First-principles data

With r2SCAN, we obtain for trigonal V2MoO6 (space group P-31m) a volume of 10.1 Å³ per atom.
Calculations on monoclinic ordered In0.75Ga0.25As0.25Sb0.75 (space group Pm) with HSE06 yield a computed band gap of 0.17 eV.
With rev-vdW-DF2, we obtain for HfNbPtS6 (space group P3m1) (-4.5% biaxial strain in the (0001) plane) a density of states within about 0.2 eV of the Fermi level of 0.263 states/eV per atom, an energy relative to the unstrained cell of 51.20 meV/atom and a mean in-plane stress, positive in tension of -9.458 GPa.
Calculations on tetragonal ordered Tl2Se2.5Te0.5 (space group I4/m) (at 1 GPa) with HSE06 yield a density of states within about 0.2 eV of the Fermi level of 0.389 states/eV per atom.
Calculations on Mo4Mn5CrNi2 (space group C2/m) with LDA yield a volume of 11.7 Å³ per atom.
With LDA, we obtain for monoclinic InAlBSb3 (space group Cm) (Cm ordering, 57% unlike pairs) (remark: doubtful: so small a gap may close between the k-points) a computed band gap of 0.03 eV.
With MACE-MPA-0 (machine-learned potential), we obtain for orthorhombic CdSiSbAs (space group I212121) (remark: without LO-TO splitting) a highest zone-center phonon of 295 cm⁻¹.
Measurements on NpSe (Fm-3m) find an ordered moment of 1.3 μB (for Np). Calculations on B1 neptunium monoselenide with r2SCAN yield a density of states within about 0.2 eV of the Fermi level of 2.091 states/eV per atom, a mean Fermi velocity of 1.374 10⁵ m/s, a spin polarisation near the Fermi level of 80.60 % and a largest spin moment on one atom of 3.875 μB.
With PBEsol, we obtain for Gd2Cu2In (space group P4/mbm) a computed band gap of 0.00 eV.
Calculations on Mg2Si (space group Pnma) (at 12 GPa) with r2SCAN+rVV10 yield a density of states within about 0.4 eV of the Fermi level of 0.150 states/eV per atom.
Calculations on monoclinic TiHfZrTaSe8 (space group Cm) with r2SCAN+rVV10 yield a density of states within about 0.4 eV of the Fermi level of 0.342 states/eV per atom.
Calculations on orthorhombic InPS3 (space group Immm) with rSCAN yield a computed band gap of 1.68 eV.